First-principles data

marcasite-type OsP₂ by HSE06 hybrid DFT -> theoretical band gap 1.42 eV; vs measured: optical gap 1.2 eV (ceramic, 298 K, diffuse reflectance)
trigonal Ga₂Cu₂CaLa in #164, cell parameters taken from SrCaCu₂Ga₂ by optB88-vdW -> density of states within about 0.2 eV of the Fermi level 0.926 states/eV per atom
YZn2Ga in Amm2 by PET-OMat-S (machine-learned potential) -> bulk modulus 72 GPa
tetragonal BaLi₂AsP in #107 by M11 -> theoretical band gap 4.87 eV
triclinic CuCs₃F₆ in #2 by r2SCAN meta-GGA (remark: without LO-TO splitting) -> highest zone-center phonon frequency 492 cm-1
rhombohedral NiPt in #166, (112̄0) biaxial strain, ε = -1% by SevenNet-l3i5 (machine-learned potential) -> energy relative to the unstrained cell 2.909 meV/atom, mean in-plane stress, positive in tension -3.448 GPa
monoclinic Ga₂SSe₂ in #8 by TM (remark: doubtful: the cell isn't fully relaxed) -> mean electron effective mass 0.18 m_e
CuPtF6 in R-3, -1% uniaxial strain along [0001] by SevenNet-0 (machine-learned potential) -> energy relative to the unstrained cell 0.138 meV/atom, uniaxial stress, positive in tension -0.340 GPa
cubic Al₂MnV in #216, -2% uniaxial strain parallel to [110] by HSE06 hybrid DFT (remark: without LO-TO splitting) -> highest zone-center phonon frequency 439 cm-1
tetragonal Zn₂PdMg in #123 by SevenNet-0 (machine-learned potential) -> shear modulus (Hill average) 18.73 GPa, Young's modulus (Hill average) 52.95 GPa, elastic constant C11 115.7 GPa, elastic constant C12 104.6 GPa, elastic constant C13 86.59 GPa, elastic constant C33 133.2 GPa
triclinic AlScZnSe₃Te in #1 by r2SCAN meta-GGA (remark: without LO-TO splitting) -> highest zone-center phonon frequency 358 cm-1
BaCaCdP2 in Cmc21 by DFT (PBEsol) (remark: doubtful) -> mean electronic relative permittivity 10.20, mean lattice thermal conductivity at 300 K 2.706 W/(m K), mean lattice thermal conductivity at 300 K with a single isotope of each element 2.727 W/(m K), long-wavelength refractive index (mean over directions) 3.194
monoclinic PNO in #9 by DFT (PBEsol) -> lowest optical phonon at the zone centre (negative if imaginary) 210.3 cm⁻¹
rhombohedral Sn₂RbCsO₃ in #166, under 3 GPa by r2SCAN+rVV10 -> theoretical band gap 0.98 eV
Cu3In4 in R-3m by DFT-LDA -> density of states within about 0.2 eV of the Fermi level 0.333 states/eV per atom
hexagonal LaMg₆Ca in #187 by PET-OMat-S (machine-learned potential) -> lowest optical phonon at the zone centre (negative if imaginary) 65.88 cm⁻¹
tetragonal RhTiZr in #129 by DFT (PBEsol) -> elastic constant C33 196.9 GPa, elastic constant C44 80.72 GPa, Poisson's ratio (Hill average) 0.330, longitudinal speed of sound in a polycrystal 5.485 km/s, transverse speed of sound in a polycrystal 2.765 km/s, elastic Debye temperature 360.4 K
monoclinic Sb₆S₃Se₂Te₄ in #8 by DFT-LDA (remark: doubtful: it includes the strain energy of another functional's geometry) -> formation energy -0.16 eV/atom
η-Sn₄Au in #68 by optB88-vdW (remark: doubtful: it includes the strain energy of another functional's geometry) -> formation energy -0.05 eV/atom; vs measured: Sn4Au (Aea2): formation enthalpy -39.5 kJ/mol (by solution calorimetry)
monoclinic GaB₃As₂PSb in #8 by r2SCAN meta-GGA (remark: doubtful: the gap is so narrow that the bands may be inverted) -> hole mass (harmonic mean over directions) 0.532 m_e
orthorhombic Hg₃MgO₄ in #63 by MACE-MPA-0 (machine-learned potential) (remark: doubtful: it relaxed to a cell whose proportions differ from the given one's by over 8%) -> formation energy -0.92 eV/atom
GdTaO4 in P2/c, +1% biaxial strain in the (001) plane by rev-vdW-DF2+U -> net magnetic moment 1.17 μB/atom; vs measured: unstrained GdTaO4 (C2/c): saturation moment per atom 1.147 μB (powder, saturating magnetisation at 2 K and 9 T)
VWRhPt in Pmmm by r2SCAN meta-GGA -> lattice constant a 3.793 Å, lattice constant b 3.849 Å, lattice constant c 3.916 Å, density 15.47 g/cm³, mean distance to the nearest neighbour 2.702 Å, shortest distance from Pt to its first shell of neighbours 2.702 Å
tetragonal Zn₂AgMo in #123 by r2SCAN meta-GGA -> lattice constant a 2.700 Å, lattice constant c 8.210 Å, density 9.284 g/cm³, mean distance to the nearest neighbour 2.700 Å
rock-salt HfN, (111) biaxial strain, ε = -1% by r2SCAN meta-GGA -> density of states within about 0.2 eV of the Fermi level 0.292 states/eV per atom, mean Fermi velocity 11.16 10⁵ m/s, Drude plasma energy (mean over directions) 9.318 eV, Drude plasma energy (in the basal plane) 9.301 eV, Drude plasma energy (along c) 9.352 eV, resistivity times mean free path, ρλ (mean over directions) 6.668 10⁻¹⁶ Ω m²; vs measured: HfN (Fm-3m): plasma energy 7.3 eV (film, 295 K, Drude-Lorentz fit to published optical spectra), plasma energy 8.09 eV (film, 295 K, Drude-Lorentz fit to published optical spectra)
orthorhombic BiLa₃As₂ in #71 by r2SCAN meta-GGA -> volume 32.1 Å³/atom
rhombohedral SbAlO₃ in #160 by r2SCAN+rVV10 -> theoretical band gap 3.53 eV
orthorhombic AlGa₄P₄As in #44 by BEEF-vdW -> volume 21.5 Å³/atom
monoclinic K₂TeBr₃Cl₃ in #8 by r2SCAN meta-GGA (remark: doubtful: two programs disagree under PBEsol) -> lattice constant a 10.35 Å
rhombohedral NbScC₂ in #166 by DFT (PBEsol) -> bulk modulus 239 GPa
Rb2HfClBr5 in I4mm by HSE06+BSE -> binding energy of the lowest direct exciton 1.302 eV, energy of the lowest bright exciton 3.342 eV, refractive index at 589 nm with excitons 2.042
orthorhombic PtSnS₄ in #74 by r2SCAN+rVV10 -> volume 21.8 Å³/atom